## AuAsS (P21/c)
vdW-DF3-opt2 results
density: 7.38 g/cm³
ΔE vs. competing phases: 190 meV atom⁻¹

## Rb2Ba2O3 (R-3m, No. 166)
r2SCAN results
volume: 24.5 Å³/atom

## Sr2RhNbO6 (R-3, No. 148)
the RPA on formation and cohesion (on r2SCAN's orbitals) results
cohesive energy E_coh from ACFDT-RPA: 5.68 eV/atom
formation energy E_f at the RPA level: -2.643 eV/atom

## GeSiSe3 (C2/m, No. 12)
optB86b-vdW, from the elastic constants results
longitudinal elastic wave velocity of the polycrystalline aggregate: 3.24 km s⁻¹
transverse elastic wave velocity vt of the polycrystalline material: 1.89 km s⁻¹
Debye temperature (TD) derived from the elastic tensor: 203 K

## YSb3Se6 (P21/m, No. 11)
r2SCAN+rVV10 results
enthalpy of formation: -0.72 eV/atom

## aluminum monosulfide (AlS) (R3m, No. 160)
HSE06 results
calculated smallest direct gap: 3.34 eV

## Mn2AlC (P63/mmc, No. 194)
r2SCAN results
density: 5.47 g/cm³
ΔE vs. competing phases: -12 meV atom⁻¹
cohesive energy of the solid: 4.62 eV/atom
density of states at the Fermi level: 0.33 per eV per atom

## HfZrC (Imma, No. 74)
the RPA on the bulk modulus (on r2SCAN's orbitals) results
B0 (RPA): 148 GPa

## TiMn (Pm-3m, No. 221), non-spin-polarized
r2SCAN results
volume: 13.0 Å³/atom

## BiSiTe3 (P-31m, No. 162)
HSE06 results
calculated VBM–CBM gap: 1.18 eV
observed: BiSiTe3 (R-3): band gap = 0.25 eV (infrared absorption edge)

## Fe2MoAl (Fm-3m)
r2SCAN+DMFT at 600 K with a fixed double counting, paramagnetic results
DMFT bandgap Eg in the PM phase: 0.0 eV
largest equal-time local moment ⟨m_z²⟩^(1/2) from dynamical mean-field theory (DMFT): 1.80 Bohr magnetons
long-time local moment from DMFT: 0.70 Bohr magnetons

## Lu2Mn2O7 (Fd-3m, No. 227)
HSE06 results
volume: 10.7 Å³/atom

## Ir3Si (I4/mcm, No. 140), temperature: 1600
PET-MAD, by classical dynamics at 300 K results
linear thermal expansion coefficient at room temperature from molecular dynamics with a universal interatomic potential: 8.7 ppm/°C

## MgAs2O6(10-11) surface (P-31m, No. 162)
r2SCAN results
E_surf: 1.05 J/m^2

## Sr2FeAl3O8(011) surface (P21, No. 4)
r2SCAN results
E_surf: 1.28 J/m^2

## L12 FePd3 (Pm-3m)
r2SCAN results
magnetic moment per atom: 1.11 Bohr magnetons per atom
observed: saturation moment per atom = 1.09 μB (experimental moment per formula unit)